Simulation summary

Crystal  Symmetry  Case  experimental value  Functional  Result
Ca3AlGa2Si2NbO14  C2  -  -  DFT (r2SCAN)  average electronic part of the relative permittivity 3.289; static refractive index n(0) averaged over directions 1.813
AgAl4  R-3m  -  -  DFT (LDA)  volume per atom 15.9 Å³ per atom
cassiterite (stannic oxide)  -  uniaxial [100] strain of -1.2%  unstrained SnO2 (P42/mnm): volume 11.92 Å³/atom (diffraction)  DFT-PBEsol  volume per atom 12.1 Å³ per atom
matlockite-type FISr  -  -  -  DFT-PBEsol  volume per atom 26.2 Å³ per atom
CN5Zr6  R32  -  -  PET-OMat-S (machine-learned potential)  enthalpy of formation -1.22 eV/atom
Ca2Al3  Immm  -  -  DFT (r2SCAN)  enthalpy of formation -0.26 eV/atom
Al2As3In2P  C2/m  -  -  DFT-PBEsol  enthalpy of formation -0.14 eV/atom
Au3InSb2  I4/mmm  +3.6% [100]/[001] shear strain  -  vdW-DF3-opt2  DOS within ~0.2 eV of EF 0.423 states/eV per atom
AgIr2Zn4  Cmmm  -  -  SevenNet-l3i5 (machine-learned potential)  enthalpy of formation -0.20 eV/atom
rock-salt titanium monocarbide  -  uniaxial [110] strain of +0.5%  unstrained TiC (Fm-3m): volume 10.13 Å³/atom (diffraction)  DFT (LDA)  volume per atom 9.7 Å³ per atom
AgSnZnZr  Pmmm  -  -  r2SCAN+D3(BJ)-ATM  computed band-gap energy 0.00 eV
Si3C  R3m  at 10 GPa  -  WC  DOS within ~0.2 eV of EF 0.218 states/eV per atom; average Fermi velocity 8.529 10⁵ m/s